Q: What does vdW-DF3-opt1 give for GeBi2Te4 in #119?
A: The mean atomic volume is 33 Å³/atom.
Experimentally, GeBi2Te4 (R-3m) has a volume of 29.61 Å³/atom (diffraction).